Calculated properties

Compound	Symmetry	Case	experiment	Method	Remark	Result
Ga5InP2As4	Pm	-	-	GLLB-SC	-	calculated direct band gap 1.017 eV
Ga2Al2S5Se	C2	+0.75% equibiaxial strain in (001)	-	r²SCAN	-	average volume per atom 18.4 Å³ per atom
CoGaF6	R-3	uniaxially strained by +0.75% along [0001]	-	v2-sregTM	-	spin polarization near the Fermi level -99.99 %; largest on-site spin moment 3.194 μ_B
PtCo2CrN	P4/mmm	-	-	HSE	-	calculated E_gap 0.00 eV
Ru4WV5	P4/mmm	-	-	GGA-PBEsol	-	mean density of states in a window of roughly ±0.2 eV centred on EF 1.201 states/eV per atom; Voigt–Reuss–Hill shear modulus 107.5 GPa; E_Hill 285.0 GPa; C11 415.1 GPa; C12 201.5 GPa; C13 201.6 GPa
PtFeHf2Sb2	I-42d	-1.2% equibiaxial strain in (001)	-	MACE-MPA-0 (machine-learned potential)	-	average volume per atom 19.8 Å³ per atom
Ba2C2Br	C2/c	-	-	SG4	doubtful: it includes the strain energy of another functional's geometry	heat of formation -0.66 eV/atom
Ga2PdCo2IrMn2	P-4m2	+1.2% equibiaxial strain in (001)	-	r²SCAN	-	net spin moment 1.20 μB/atom
Cd12MgGd3	P-6m2	-	-	r²SCAN	-	mean density of states in a window of roughly ±0.4 eV centred on EF 0.468 states/eV per atom; spin polarization near the Fermi level -9.81 %; largest on-site spin moment 7.330 μ_B
Ag3K2CsC6	C2/m	with the lattice vectors of RbK2Ag3C6	-	HSE	-	calculated E_gap 3.56 eV
MnCaBaO4	I4mm	uniaxially strained by +1% along [001]	-	GGA-PBEsol	-	calculated E_gap 0.54 eV
Cu2NiSc2	I4/mmm	-	-	MACE-MPA-0 (machine-learned potential)	-	average volume per atom 15.5 Å³ per atom
PbSr3O4	Pm-3m	-	-	r²SCAN	-	calculated E_gap 1.87 eV
Ti2Cu	Fd-3m	-	Ti2Cu (I4/mmm): formation enthalpy = -24.6 kJ/mol (calorimetry)	r²SCAN	doubtful: it includes the strain energy of another functional's geometry	heat of formation -0.06 eV/atom
GaAl4P4As	R3m	-	-	PET-OMat-S (machine-learned potential)	-	average volume per atom 21.4 Å³ per atom
GaIn5As4Sb2	Pmm2	-	-	PBEsol+D3(BJ)	doubtful: it includes the strain energy of another functional's geometry	heat of formation -0.07 eV/atom